First-principles data

[PBEsol] LaPtP in #109 (remark: without LO-TO splitting): highest zone-center phonon = 334 cm-1
[MACE-MPA-0 (machine-learned potential)] Cs2SnH6 in #164 (remark: without LO-TO splitting): highest zone-center phonon = 1486 cm-1
[PBEsol] HfTi2GeO8 in Imm2 (remark: without LO-TO splitting): highest zone-center phonon = 801 cm-1
[r2SCAN] vanadium disulfide (VS2) in #136 (remark: without LO-TO splitting): highest zone-center phonon = 426 cm-1 [lab value: VS2 (P-3m1): highest zone-centre phonon 390 cm⁻¹ (powder, 5 K, far-infrared absorption in a CsI pellet)]
[PBEsol] In4Al3As2Sb5 in #160, +2% [0001] uniaxial strain (remark: without LO-TO splitting): highest zone-center phonon = 335 cm-1
[r2SCAN] calcium pyrovanadate (Ca2V2O7) in #2, under biaxial strain of +1% in the (001) plane (remark: without LO-TO splitting): highest zone-center phonon = 938 cm-1
[PBEsol] Zr2PtAl3 in #156 (remark: without LO-TO splitting): highest zone-center phonon = 349 cm-1
[PBEsol] LaSr4 in #166 (remark: without LO-TO splitting): highest zone-center phonon = 106 cm-1
[MACE-MPA-0 (machine-learned potential)] Mg2Pb2SnS5 in #160, +2.4% strain along [0001], no Poisson relaxation (remark: without LO-TO splitting): highest zone-center phonon = 287 cm-1
[PBEsol] Cd3HgZn2Te6 in #8, under biaxial strain of +1% in the (100) plane (remark: without LO-TO splitting): highest zone-center phonon = 175 cm-1
[r2SCAN] YAlO2S in P4mm (remark: without LO-TO splitting): highest zone-center phonon = 631 cm-1
[MACE-MPA-0 (machine-learned potential)] K2SrGeCl6 in #146 (remark: without LO-TO splitting): highest zone-center phonon = 230 cm-1
[r2SCAN] Hf2Pt2ZnHg in C2/m (remark: without LO-TO splitting): highest zone-center phonon = 200 cm-1
[r2SCAN] scandium tantalate (ScTaO4) in #15, keeping the LuTaO4 lattice (remark: without LO-TO splitting): highest zone-center phonon = 779 cm-1
[r2SCAN] Cr5Al in #123 (remark: doubtful; without LO-TO splitting): highest zone-center phonon = 325 cm-1
[r2SCAN] Ba2VO4 in #139 (remark: without LO-TO splitting): highest zone-center phonon = 558 cm-1
[SevenNet-0 (machine-learned potential)] NiSn in #221 (remark: without LO-TO splitting): highest zone-center phonon = 94 cm-1
[BEEF-vdW] CdPt2In in #25 (remark: without LO-TO splitting): highest zone-center phonon = 160 cm-1
[PBEsol] Sr4NiPtCu2P4 in #44, under biaxial strain of -1% in the (001) plane (remark: without LO-TO splitting): highest zone-center phonon = 345 cm-1
[HISS] MgLuCu2 in Fm-3m (remark: without LO-TO splitting): highest zone-center phonon = 232 cm-1
[PET-OMat-S (machine-learned potential)] In6P3AsSb2 in #156, -1% [1-100] uniaxial strain (remark: without LO-TO splitting): highest zone-center phonon = 296 cm-1
[r2SCAN] Nb5Hf in #12, -0.5% [100] uniaxial strain (remark: without LO-TO splitting): highest zone-center phonon = 193 cm-1
[r2SCAN] Eu2Ag2Al in #71 (remark: without LO-TO splitting): highest zone-center phonon = 244 cm-1
[r2SCAN] Al5P2AsBi2 in #5 (remark: without LO-TO splitting): highest zone-center phonon = 409 cm-1
[MACE-MPA-0 (machine-learned potential)] ZnRuAs in #189 (remark: without LO-TO splitting): highest zone-center phonon = 261 cm-1
[HSE06] IrPtCu2 in #99 (remark: without LO-TO splitting): highest zone-center phonon = 231 cm-1
[HISS] Nb2C in P-3m1 (remark: without LO-TO splitting): highest zone-center phonon = 659 cm-1
[HSE06] TaW5 in #65, -3.6% [001] uniaxial strain (remark: without LO-TO splitting): highest zone-center phonon = 241 cm-1
[rev-vdW-DF2] HgB2C8As8 in #164 (remark: without LO-TO splitting): highest zone-center phonon = 1253 cm-1
[PBEsol] IrSbP in #14, under biaxial strain of -1.5% in the (001) plane (remark: without LO-TO splitting): highest zone-center phonon = 482 cm-1
[r2SCAN] B7N6As in #160 (remark: without LO-TO splitting): highest zone-center phonon = 1279 cm-1
[MACE-MPA-0+D3(BJ) (machine-learned potential)] K2NaTa3O9 in P-3m1 (remark: without LO-TO splitting): highest zone-center phonon = 916 cm-1